At the r²SCAN+D3(BJ) level, triclinic C9H5N in P-1 (+1.5% (010) biaxial strain) shows a lattice constant a of 3.816 Å, a lattice parameter b of 8.786 Å, a c of 10.31 Å, a crystal density of 1.269 g/cm3, a mean NN distance of 1.147 Å and a minimum first-shell distance around H of 1.079 Å. At the DFT-r2SCAN level, Cu4Co8Sn3Si in R-3m (at 8 GPa) shows a net magnetic moment μ of 0.43 μB/atom. At the DFT-PBEsol level, monoclinic F2 Hg1 Mn1 in C2/m (+1% (001) biaxial strain) shows a mean atomic volume of 18.8 Å³ per atom. According to DFT-r2SCAN, Mn4NiAl5 in P4/mmm (+1% biaxial strain in the (100) plane) has a net magnetic moment μ of 1.08 μB/atom. When unstrained Ni0.2Mn0.8Al (alloy, Pm-3m) is measured, the saturation moment per atom is 0.62 μB (4 K, vibrating sample magnetometry). According to DFT-r2SCAN, rhombohedral Mn2 Mo1 Ni1 O6 in R3 (external pressure of 8 GPa) (remark: doubtful) has a volumetric change of -3.802 %. According to PBEsol+DMFT, HfNb3Co8Al4 in Pm-3m has a largest long-lived d-shell local moment in the paramagnetic state of 0.505 μ_B, a largest unscreened (instantaneous) d-shell local moment of 1.702 μ_B and a mass enhancement factor of 1.936. According to PBEsol+DMFT, tetragonal Cr1 Nb8 in I4/mmm has a largest long-lived d-shell local moment in the paramagnetic state of 0.616 μ_B, a largest unscreened (instantaneous) d-shell local moment of 2.098 μ_B and a mass enhancement factor of 1.195. At the DFT-r2SCAN level, Sc6MgZnO2 in Fm-3m shows a lattice constant a of 8.825 Å, a crystal density of 3.783 g/cm3, a mean NN distance of 2.389 Å, a minimum first-shell distance around Zn of 3.120 Å and a longest Zn–neighbour distance in the first coordination sphere of 3.120 Å. According to WC, PdHgF6 in R-3 has a calculated VBM–CBM gap of 1.66 eV. According to DFT-HSE06, orthorhombic Ge1 Hg1 Se4 Sr1 in Ama2 (external pressure of 2 GPa) has a calculated VBM–CBM gap of 1.96 eV. Experimentally, Ge1 Hg1 Se4 Sr1 (Ama2) at ambient pressure has a band gap of 2.42 eV (powder). According to DFT-PBEsol, tetragonal Co1 Ga2 Ni1 in P4mm has a bulk modulus K of 188 GPa. At the DFT-r2SCAN level, hexagonal Ca1 Sb1 in P6_3/mmc (+4.5% biaxial (0001) strain at constant perpendicular cell length) (remark: doubtful: the k-mesh, or the interpolation on it, may be too coarse) shows a strain energy of 36.79 meV atom⁻¹ and an average in-plane stress (tensile positive) of 3.497 GPa.